Computed values

r²SCAN+rVV10 with HSE06 band edges gives CdCl2 on CdI2 (remark: this method failed a lab check: barrier for holes) a valence-band edge of CdI2 above that of CdCl2 of 2.29 eV.
r²SCAN+rVV10 with HSE06 band edges predicts that a Pm-3m ScPd3(111)/R-3m Sr3V2O8(0001) Schottky contact (remark: this method failed a lab check: a barrier's change between two metals on one substrate) has a barrier height ΦBn of 0.651 eV and a barrier height ΦBp of 4.58 eV.
r²SCAN+rVV10 with HSE06 band edges predicts that F-43m BN(110)/P-4m2 InGaAs2(100) [zincblende (110)] has a valence-band edge of BN above that of InGaAs2 of -3.07 eV and a conduction-band edge of BN above that of InGaAs2 of 2.16 eV.
r²SCAN+rVV10 gives R-3m Bi4Se3(0001) on P42/mnm SnO2(101) a minimum atom–atom distance between film and substrate of 2.63 Å and an interface dipole potential step ΔV of -1.49 eV.
HSE06 + spin-orbit coupling gives the Zn0.6875Mg0.3125O/Zn0.9375Cd0.0625O heterojunction, strained to Zn0.9375Cd0.0625O (0001) a conduction-band edge of Zn0.9375Cd0.0625O above that of Zn0.6875Mg0.3125O of -0.581 eV, a calculated bandgap of Zn0.6875Mg0.3125O of 3.15 eV and a calculated bandgap of Zn0.9375Cd0.0625O of 2.29 eV.
r²SCAN with HSE06 band edges gives ReTa on amorphous HfO2 (remark: a learned potential made the glass; doubtful) a barrier height ΦBp of 4.04 eV.
r²SCAN+rVV10 gives the I4/mmm RbAgO(100)/P6_3/mmc MoSe2(0001) interface an ideal work of separation of 0.171 J m-2, a minimum atom–atom distance between film and substrate of 3.29 Å and an interface dipole potential step ΔV of -1.11 eV.
r²SCAN with HSE06 band edges predicts that ZrSi2 in contact with CdSe(10-10) (remark: this method failed a lab check: a barrier's change between two contacts on one III–V crystal; this method failed a lab check: a barrier's change between two nitrides or other such compounds on Si or Ge) has a barrier height ΦBn of -0.236 eV and a barrier height ΦBp of 1.65 eV.
r²SCAN+rVV10 predicts that the P4/nmm WO3(001)/P4/nmm BiOF(001) interface has an ideal work of separation of 0.277 J m-2, a minimum atom–atom distance between film and substrate of 2.67 Å and an interface dipole potential step ΔV of -0.0942 eV.
When TaON (C2/m) is measured, the band gap is 2.03 eV (powder, optical). evGW0 predicts that TaON (C2/m) has a calculated band gap Eg of 3.63 eV.
r²SCAN+rVV10 gives the P-3m1 ZrS2(0001)/I-42d AgAlS2(110) interface an ideal work of separation of 0.224 J m-2, a minimum atom–atom distance between film and substrate of 2.40 Å and an interface dipole potential step ΔV of -0.289 eV.
r²SCAN+rVV10 predicts that the F-43m YNiBi(110)/F-43m AlSb(110) interface has an ideal work of separation of 1.79 J m-2, a minimum atom–atom distance between film and substrate of 2.62 Å and an interface dipole potential step ΔV of -0.310 eV.
As measured, Bi on GaAs has a Schottky barrier for electrons of 0.89 eV (300 K) and a Schottky barrier for holes of 0.61 eV (single crystal, (100) face, p-type, I-V). r²SCAN with HSE06 band edges predicts that Bi in contact with GaAs(100) (remark: this method failed a lab check: a barrier's change between two contacts on one III–V crystal; this method failed a lab check: a barrier's change between two nitrides or other such compounds on Si or Ge) has a barrier height ΦBn of 0.570 eV and a barrier height ΦBp of 0.655 eV.
r²SCAN+rVV10 predicts that Cmcm BaPd(010) on Pmmn Ag3Sn(001) has an ideal work of separation of 1.53 J m-2, a minimum atom–atom distance between film and substrate of 2.72 Å and a work function difference (BaPd minus Ag3Sn) of -2.23 eV.
In experiments on LaMnSi2 (Cmcm), the ordered moment is 2.07 μB (TbFeSi2 type, for Mn, neutron diffraction) and the saturation moment per atom is 0.45 μB (powder, 4.2 K, magnetisation extrapolated to infinite field). DFT (r2SCAN) gives LaMnSi2 (Cmcm) a maximum local moment m_max of 3.50 μ_B, a magnetic polarization J of 0.00 T, a magnitude of the spin polarisation of the Fermi-level density of states of 0.00 % and a ferromagnetic stabilization energy relative to the lowest competing magnetic order of -81 meV per magnetic atom.
r²SCAN+rVV10 gives the P-3m1 NiTe2(0001)/R-3m RbLaO2(0001) interface a minimum atom–atom distance between film and substrate of 3.83 Å and an interface dipole potential step ΔV of 2.89 eV.